Task: estimate the DFT-PBE result for BTaO4 (I4_1/amd, tetragonal).
Answer: reciprocal of the direction-averaged inverse hole effective mass 1.886 m_e and max. Γ phonon freq. (computed cell) 963.0 1/cm

Q: What does DFT-PBE give for the neutral V_S defect in millerite (nickel(II) sulfide) (Ni-rich limit, 30-atom supercell) (remark: doubtful: it includes the strain energy of another functional's geometry)?
A: The formation energy E_f is 0.6 eV.

Task: estimate the DFT-PBEsol result for Ag2In5 (C2/m) (remark: without LO-TO splitting).
Answer: maximum zone-center phonon frequency (no LO-TO splitting) 127 1/cm

Task: estimate the DFT-PBEsol result for the (010) surface of Ga3AlP2As2 (Cm) (5.9 Å film).
Answer: electron affinity (EA) 5.0 eV

Q: What does DFT-r2SCAN give for the (100) facet of Ca2CuO2Cl2 (calcium copper oxychloride) (I4/mmm, tetragonal) (3.8-Å-thick slab) (remark: doubtful: it includes the strain energy of another functional's geometry)?
A: The surface energy σ is 0.7 J/m².

Experiment gives MgTe (P63mc) a volume of 32.42 Å³/atom (diffraction).
Task: estimate the PET-OMat-S (machine-learned potential) result for wurtzite magnesium telluride (P6_3mc, hexagonal).
Answer: atomic volume 35 Å³/atom

Task: estimate the DFT-PBEsol result for the neutral Ni_Si defect in Co3NiSi8 (Pm-3m, cubic) (vs. pure elements, 24 atoms/cell).
Answer: formation energy E_f 1.3 eV

Task: estimate the rev-vdW-DF2 result for the neutral V_Mo defect in ordered W0.5Mo0.5Te2 (P-6m2, hexagonal) (vs. pure elements, 24 atoms/cell).
Answer: formation energy E_f 3.1 eV

Q: What does AM05 give for the (11-20) surface of CuPt-ordered InGaSb2 (R3m) (11.4 Å film)?
A: The E_vac − E_VBM is 4.5 eV.

Q: What does rev-vdW-DF2 give for an atomically thin sheet of ordered HfSnS1.5Se2.5 (Cm, monoclinic) (number of layers: 1)?
A: The electron effective mass m* is 0.61 m_e.

In experiments on SrCu5 (P6/mmm), the volume is 16.21 Å³/atom (diffraction).
Task: estimate the DFT-r2SCAN result for CaCu5-type SrCu5 (P6/mmm, hexagonal).
Answer: atomic volume 16 Å³/atom

Task: estimate the WC result for ordered Sn0.5Ge0.5(0001) (P-6m2, hexagonal) (14.1 Å layer with hydrogen surface passivation).
Answer: D(E) averaged from about 0.2 eV below to about 0.2 eV above E_F 0.024 states/eV per atom

Q: What does DFT (LDA) give for ordered Zr0.5Ti0.5Si (Pmn2_1, orthorhombic)?
A: The formation energy per atom is -0.9 eV/atom.

Task: estimate the DFT-r2SCAN result for ordered Ca3Si0.5Ge0.5N (Fm-3m, cubic).
Answer: B_0 62 GPa

Q: What does PET-OMAD-S (machine-learned potential) give for Pd3Sb2Se2 (C2/m, monoclinic)?
A: The B_0 is 65 GPa.

Q: What does DFT-PBE give for the I_S defect in a sheet of TiS2 (titanium disulfide) (1 of 24 replaced) (remark: doubtful)?
A: The work function φ is 5.5 eV.